Calculated properties

compound; symmetry; system; functional; remark; result; expt.
YNiAl3 intermetallic; #62; (101) slab, Al termination above Al and Y; r2SCAN; -; tensile surface stress averaged over directions 1.4 N/m; -
thortveitite-type indium disilicate; -; P at the Si position, at the chemical potential limit most favorable to the defect; r²SCAN with HSE06 band edges; -; "formation energy with Fermi level at valence band top (charge +1) -3.42 eV; formation energy with Fermi level at valence band top (charge 0) 1.23 eV"; -
CuP15 (copper phosphide); #2; (1-10) slab, P termination above P, P, 2 P, P and P; r²SCAN+rVV10; -; outer atoms move out from slab middle (P) 0.14 Å; -
Sr6YRhB6O18; #148; small hole polaron; r2SCAN; -; "trapping energy 0.83 eV; level above valence band 1.74 eV; distortion energy 0.91 eV"; -
(110)-oriented nickel monoboride surface; #141; NiB termination above NiB; r2SCAN; -; work function 5.35 eV; -
Mn0.25Sc0.75Pd; #221; configurationally random alloy; r2SCAN; -; volume 17.1 Å³/atom; -
BiGeTe3; P-31m; (11-26) surface, ending in Te (out of BiGeTe3) over Ge0.5Te1.5 (out of BiGeTe3), BiGe0.5Te1.5 (out of BiGeTe3), BiGeTe2 (out of BiGeTe3) and BiGeTe3, from the bulk band edges; r²SCAN+rVV10; -; ionization potential 4.96 eV; -
ZB indium phosphide; -; vacancy-Mg pair (v_{In}–Mg_{In}); r2SCAN; "Mg_In–v_In can rearrange into a lower defect; v_In can rearrange into a lower defect"; binding energy (positive if they attract) (Mg_In(-1) + v_In(-2) → Mg_In–v_In(-3)) -0.36 eV; -
cubic hafnium(IV) nitride; -; -; r2SCAN; -; volume 10.8 Å³/atom; volume 10.75 Å³/atom (diffraction)
zinc hexafluorostannate; #148; antisite Sn on the Zn sublattice, at the chemical potential limit most favorable to the defect; r²SCAN with HSE06 band edges; further charges may be stable; "formation energy with Fermi level at valence band top (charge +2) -7.55 eV; formation energy with Fermi level at valence band top (charge +1) -3.31 eV; formation energy with Fermi level at valence band top (charge 0) 0.80 eV"; -
Mg3Te2Se; #9; interstitial H atom, at the chemical potential limit most favorable to the defect; r²SCAN+rVV10 with HSE06 band edges; -; "formation energy with Fermi level at valence band top (charge +1) 0.64 eV; formation energy with Fermi level at valence band top (charge -1) 3.45 eV"; -
Cu3Sn intermetallic; #194; calcium dissolved at low concentration; r2SCAN; it replaces Sn; "heat of solution at saturation 1.55 eV; change of volume 9.3 Å³ per solute atom"; -